Calculated properties

LuPt3B (P4mm) | r2SCAN | cell volume per atom 15 Å3/atom
TiV2C2 (Immm), (001) surface | r2SCAN | electron work function 2.6 eV
fcc nickel | r2SCAN, from the Fermi surface | ⟨ω_p⟩ 7.81 eV; vs lab value: plasma energy 4.88 eV (Drude fit by eye to infrared optical constants)
monoclinic Cd₂InLiSe₄(010) slab (Cm) | r2SCAN | surface formation energy 0.4 J/m^2
Cs2TeO2F4 (C2/m) | r2SCAN+rVV10 | theoretical density 4.97 g/cm^3 | formation energy ΔE_cp relative to the most competing phases -67 meV/atom | cohesive energy 3.78 eV per atom
monoclinic BiInPb₃ (P2₁/m) | r2SCAN+rVV10 | K_0 43 GPa
ScMnSi (P-62m) | r2SCAN | cell volume per atom 16 Å3/atom
rhombohedral strontium titanate (R3m) | HSE06 | net magnetization 0.0 μB per atom
rhombohedral Ir₃Se₈ (R3̄) | r2SCAN | K_0 96 GPa
orthorhombic HfN₃Y₂ (Immm), palladium in an interstitial position (Pdᵢ) | r2SCAN (remark: with the framework broken) | interstitial palladium binding energy -6.23 eV
orthorhombic CuLa₃Si₂(001) slab (Pnma) | r2SCAN+rVV10 | electron work function 3.2 eV
trigonal H₄Mg₃O₅ (P3̄m1) | r2SCAN+U, scaled to measurement | Mn²⁺ emission energy (r2SCAN+U) 1.64 eV
TaCoOs (P63/mmc) | r2SCAN | K_0 295 GPa
tetragonal Hf₂InMo (P4/mmm) | r2SCAN+rVV10 | theoretical density 11.95 g/cm^3 | formation energy ΔE_cp relative to the most competing phases -64 meV/atom | cohesive energy 5.79 eV per atom | DOS at E_F 0.50 per eV per atom
tetragonal CaHf₃N₄(100) slab (I4/mmm) | r2SCAN+rVV10 | electron work function 1.8 eV
Cd4ZnSe5 (I-4m2) | derived from HSE06, and from the study of doping limits (r2SCAN+rVV10, against HSE06's band edges) | energy span from the hole-doping limit to the electron-doping limit 2.56 eV
orthorhombic ordered Hf₀.₅Zr₀.₅O₂ (Cmmm) | r2SCAN | net magnetization 0.0 μB per atom
BaV2N4 (P-31m) | r2SCAN | K_0 88 GPa
triclinic Mo₇O₅₆P₁₆W (P1̄) | r2SCAN+U | E_f -2.3 eV per atom
tetragonal GaNb₅Si₂ (I4/mcm) | r2SCAN | cell volume per atom 16 Å3/atom
monoclinic Na₂Pb₃S₄(201̄) slab (C2/m) | r2SCAN+rVV10 | surface formation energy 0.3 J/m^2
cristobalite-type boron phosphate (I4̄) | DD-r2SCANH | calculated band gap 12.1 eV
monoclinic Cd₁₆Mg₈MoSe₃₂Zn₇ (C2) | r2SCAN+rVV10 (remark: the magnetic order is undecided) | net magnetization 0.1 μB per atom
MAX-phase CGaTa₂ | r2SCAN | cell volume per atom 14 Å3/atom